First-principles data

When orthorhombic TiMoN (Imma) is calculated with PBEsol, the volume is 12 Å³ per atom.

We ran PET-OMat-S (machine-learned potential) on rhombohedral IrCu2Al (R3m) and found that its volume is 13 Å³ per atom.

When trigonal B2NAs (P3m1) is calculated with PET-OMat-S (machine-learned potential), the volume is 10 Å³ per atom.

When HfZr3N4 (Pm-3m) is calculated with PBEsol, the volume is 12 Å³ per atom.

We ran PBE on tetragonal ordered Ge0.25Si0.75 (P-4m2) and found that its volume is 21 Å³ per atom.

We ran PBE on TaSbO5 (P2/m) (+0.8% biaxial strain in the (001) plane) and found that its volume is 14 Å³ per atom.

We ran MACE-MPA-0 (machine-learned potential) on tetragonal Ba2MnVSb4 (I-4m2) (+1.5% equibiaxial strain in (001)) (remark: not the ground state) and found that its volume is 31 Å³ per atom.

When orthorhombic MgCoAu (Amm2) (pressure: 5 GPa) is calculated with EAM (force field) (remark: doubtful: it relaxed to a cell whose proportions differ from the given one's by over 8%), the volume is 16 Å³ per atom.

We ran PBE on CoPd (R-3m) (+1.5% uniaxial strain along [0001]) and found that its volume is 13 Å³ per atom.

We ran rev-vdW-DF2 on hexagonal MoReS4 (P-6m2) and found that its volume is 18 Å³ per atom.

Experimentally, CoP (Pnma) has a volume of 11.66 Å³/atom (diffraction). When hexagonal CoP (P6_3/mmc) is calculated with PET-OMat-S (machine-learned potential), the volume is 12 Å³ per atom.

We ran PBEsol on rhombohedral Ru2NiCu (R3m) and found that its volume is 12 Å³ per atom.

Experimentally, VN (Fm-3m) has a volume of 8.82 Å³/atom (293 K, diffraction). When cubic VN is calculated with CHGNet 0.3.0 (machine-learned potential), the volume is 9 Å³ per atom.

We ran MACE-MPA-0+D3(BJ) (machine-learned potential) on rhombohedral ordered GaTe0.5Se0.5 (R3m) (-0.5% equibiaxial strain in (0001)) and found that its volume is 27 Å³ per atom.

We ran PBE+D3 on CsCl-type CaCd and found that its volume is 27 Å³ per atom.

We ran optB88-vdW on monoclinic ordered In0.75Al0.25N (Cm) and found that its volume is 15 Å³ per atom.